First-principles data

r²SCAN predicts that GaTi₄C₂S [P-6m2] has a density of states within about 0.2 eV of the Fermi level of 0.275 states/eV per atom. r²SCAN predicts that MnBa₂SeO₆ [P4/mmm] (using the Ba₂MnTeO₆ cell parameters) has a density of states within about 0.2 eV of the Fermi level of 0.115 states/eV per atom, a spin polarisation near the Fermi level of 19.97 % and a largest spin moment on one atom of 3.519 μB. r²SCAN gives GaZn₃Sr [I4mm] (-0.75% biaxial strain parallel to (110)) a density of states within about 0.2 eV of the Fermi level of 0.416 states/eV per atom, an energy relative to the unstrained cell of 0.880 meV/atom and a mean in-plane stress, positive in tension of -0.748 GPa. As measured, NpP (NaCl type, Fm-3m) has an ordered moment of 2.3 μB (for Np, larger of two moments in 3+3- structure). PBEsol predicts that NpP [P63/mmc] has a density of states within about 0.2 eV of the Fermi level of 2.326 states/eV per atom, a mean Fermi velocity of 1.007 10⁵ m/s, a spin polarisation near the Fermi level of 80.17 %, a shear modulus (Hill average) of 41.14 GPa, a Young's modulus (Hill average) of 106.7 GPa and a largest spin moment on one atom of 3.220 μB. rVV10 gives GaTiBr₆ [R-3] a density of states within about 0.2 eV of the Fermi level of 0.319 states/eV per atom. MS-B86bl gives V2CrTe6 [C2/m] a density of states within about 0.2 eV of the Fermi level of 0.492 states/eV per atom, a spin polarisation near the Fermi level of 47.91 % and a largest spin moment on one atom of 2.959 μB. LDA predicts that metallic rhodium (Rh) has a density of states within about 0.2 eV of the Fermi level of 1.313 states/eV per atom and a mean Fermi velocity of 6.066 10⁵ m/s. OFR2 predicts that NiTa₃ [Pm-3n] (remark: doubtful: the average over energy may be far from the value at the Fermi level itself, and can even change the other way) has a density of states within about 0.2 eV of the Fermi level of 0.957 states/eV per atom. PBEsol predicts that hafnium(II) oxide (HfO) [P-62m] (-1% [11-20] uniaxial strain) has a density of states within about 0.2 eV of the Fermi level of 0.031 states/eV per atom, an energy relative to the unstrained cell of 1.250 meV/atom and a uniaxial stress, positive in tension of -3.245 GPa. BEEF-vdW gives Co4Ni [Immm] (+0.8% biaxial strain in the (100) plane) a density of states within about 0.2 eV of the Fermi level of 1.175 states/eV per atom, a spin polarisation near the Fermi level of -75.64 %, a largest spin moment on one atom of 1.730 μB, an energy relative to the unstrained cell of 1.624 meV/atom and a mean in-plane stress, positive in tension of 2.989 GPa. r²SCAN predicts that V2CrIr2CuGa2 [P-4m2] has a density of states within about 0.2 eV of the Fermi level of 0.418 states/eV per atom. SCAN+rVV10 predicts that Ga₄MgBa [P6/mmm] has a density of states within about 0.2 eV of the Fermi level of 0.456 states/eV per atom. LDA gives CdCuMn₂ [F-43m] a density of states within about 0.2 eV of the Fermi level of 0.957 states/eV per atom, a mean Fermi velocity of 2.502 10⁵ m/s, a spin polarisation near the Fermi level of 0.95 % and a largest spin moment on one atom of 3.096 μB. LAK predicts that Pd3WSe5 [R3] has a density of states within about 0.2 eV of the Fermi level of 0.475 states/eV per atom. r²SCAN gives Mg4NiPdGe2 [P-6m2] (on the lattice of Mg4PtPdGe2) a density of states within about 0.2 eV of the Fermi level of 0.261 states/eV per atom. Experiment gives DyCu2Si2 (I4/mmm) an ordered moment of 8.2 μB (for Dy, neutron powder diffraction). PBEsol predicts that DyCu2Si2 [I4/mmm] has a density of states within about 0.2 eV of the Fermi level of 1.611 states/eV per atom, a spin polarisation near the Fermi level of -83.60 % and a largest spin moment on one atom of 4.652 μB.